Calculated properties

Formula  Space group  System  Method  Remark  Result  experiment
Co3Pt4Ni  I4/mmm  (100) surface, 5.7 Å film  GGA-PBEsol  -  surface formation energy 2.60 J m-2  -
Sn₂Ge₂Si₉C  Cm, #8  -  r²SCAN  -  average bond length from Ge to its 4 closest atoms 2.463 Å; average bond length from Sn to its 4 closest atoms 2.572 Å  -
Cr₃CAs(110) surface  Cmcm, #63  5.6 Å thin film  r²SCAN  not the ground state; doubtful  net magnetization 1.26 μB per atom  -
ordered PtS₀.₂₅SeTe₀.₇₅  Pm, #6  neutral missing Pt atom (v_{Pt}) (site 4 of 4), 24-atom supercell, elemental reference states  rev-vdW-DF2  doubtful: it includes the strain energy of another functional's geometry  E_f 2.30 eV  -
TaPd₂  Immm, #71  In atom occupying a Ta lattice site (In_{Ta}), 1 out of 9  GGA-PBEsol  -  DOS within ~0.4 eV of EF 0.586 states/eV per atom  -
BaVRuO₆(11-20) surface  P312, #149  5.1 Å thin film  GGA-PBEsol  not the ground state  valence band maximum below the vacuum level 5.58 eV  -
Zr3S5Te  P31m  sheet, 2 layers  HISS  -  valence band maximum below the vacuum level 6.83 eV  -
Ag₂HgI₄  P-42m, #111  Al atom occupying a Hg lattice site (Al_{Hg}), 1 out of 4  r²SCAN  -  energy of substitution -0.28 eV  -
Ti₅TaAl₆  Cmmm, #65  vanadium atom occupying a Ti lattice site (next to 8 Al, 1 Ta and 3 Ti), 1 out of 15  LDA  doubtful: it includes the strain energy of another functional's geometry  energy of substitution 0.51 eV  -
BeGeN₂(100) surface  Pna2₁, #33  10.3 Å thin film  HSE  -  theoretical Eg^dir 2.721 eV  bulk BeGeN2 (Pmc21): band gap = 4.9 eV (powder, diffuse reflectance)
ZnTe  P6₄22, #181  Ge atom occupying a Zn lattice site (Ge_{Zn}), 1 out of 12  r²SCAN  -  unit cell dimension a 4.295 Å; unit-cell edge length c 9.855 Å; average bond length at the dopant site (4 nearest neighbors) 2.883 Å; relative change in mean atomic volume 1.467 %  -
Ti₂Mo₃S₁₀  Cm, #8  -  rVV10  -  ΔHf -1.08 eV/atom  -
EuZn2Ga2  P4/nmm  -  r²SCAN  -  cell volume per atom 19.2 Å³ per atom  -
Ba₂LaAcO₄I₂  Amm2, #38  -  HSE  -  theoretical band gap Eg 4.59 eV  -
LaPdSn  P31m  neutral Pd-on-Sn antisite, 27-atom cell  HSE  -  DOS within ~0.4 eV of EF 0.385 states/eV per atom  -
SrAu3Sn2  C2/m  -  PET-MAD-S 1.6 (machine-learned potential)  -  lowest optical phonon frequency at Γ (imaginary shown as negative) 18.49 cm⁻¹  -
TaVCrC₂  R3m, #160  -  HSE  doubtful: it includes the strain energy of another functional's geometry  ΔHf -0.20 eV/atom  -
CaPd₇  Fm-3m, #225  -  r2SCAN+rVV10  -  DOS within ~0.4 eV of EF 1.099 states/eV per atom  -
C14 YRu₂(10-10) surface  -  9.0 Å thin film  r2SCAN+SOC  doubtful: it includes the strain energy of another functional's geometry  surface formation energy 1.99 J m-2  -
Ru₂CoCu₂Al₅  P4mm, #99  -  WC  -  DOS within ~0.4 eV of EF 0.433 states/eV per atom; spin polarization P close to the Fermi level 0.27 %; maximum local spin moment 0.263 Bohr magnetons  -
Pd₂NiAu₃Sn₆(100) surface  C2/m, #12  10.8 Å thin film  optB86b-vdW  -  work function φ 4.38 eV  -
CsLiCd₃O₄(010) surface  Cm, #8  7.5 Å thin film  TM  -  theoretical band gap Eg 1.25 eV  -
Ba₂CdH₆  I4/mmm, #139  neutral missing Ba atom (v_{Ba}), 45-atom supercell, elemental reference states  SevenNet-0 (machine-learned potential)  -  E_f 3.16 eV  -
Hf₆Sb₂As  -  (10-10) slab, ~13 Å thick, indexed on the ordered crystal's axes, outermost Hf replaced by Nb  HISS  -  DOS within ~0.2 eV of EF 0.545 states/eV per atom  -
ordered In₀.₂₅Al₀.₇₅P₀.₅As₀.₅  P3m1, #156  Se atom occupying a P lattice site (Se_{P}) (next to 1 Al and 3 In), 1 out of 18  HSE  doubtful: it includes the strain energy of another functional's geometry  energy of substitution 0.70 eV  -
InSnTe  R-3m, #166  -  PET-OMAD-S+D3(BJ) (machine-learned potential)  -  cell volume per atom 33.5 Å³ per atom  -
IrPt₁₁Ag₄  Amm2, #38  dopants close together  PET-OMat-S (machine-learned potential)  -  pair interaction energy E_int (negative values indicate attraction) -0.055 eV  -
PdNi₇  Fm-3m, #225  Cd atom occupying a Pd lattice site (Cd_{Pd}), 1 out of 4  GGA-PBEsol  -  unit cell dimension a 7.078 Å; average bond length at the dopant site (12 nearest neighbors) 2.531 Å; relative change in mean atomic volume 0.879 %  -
Y5AuSe4  I4/m  -  HSE  -  theoretical band gap Eg 0.00 eV  -
Ga₂S₂Te  I4₁md, #109  I atom occupying a Te lattice site (I_{Te}), 1 out of 6  PBEsol+D3(BJ)  doubtful: it includes the strain energy of another functional's geometry  energy of substitution 0.52 eV  -
Zr₅In₃  P6₃/mcm, #193  neutral missing Zr atom (v_{Zr}) (8-fold site), 32 atoms per supercell  r²SCAN  -  mean radial shift ⟨Δr⟩ of the defect's first neighbours (negative if inward) -0.116 Å; largest host-atom relaxation distance 0.138 Å  -
W₅Si₃  C2/c, #15  Bi atom occupying a W lattice site (Bi_{W}) (15-fold site), 1 out of 20  MS-B86bl  -  DOS within ~0.4 eV of EF 0.554 states/eV per atom  -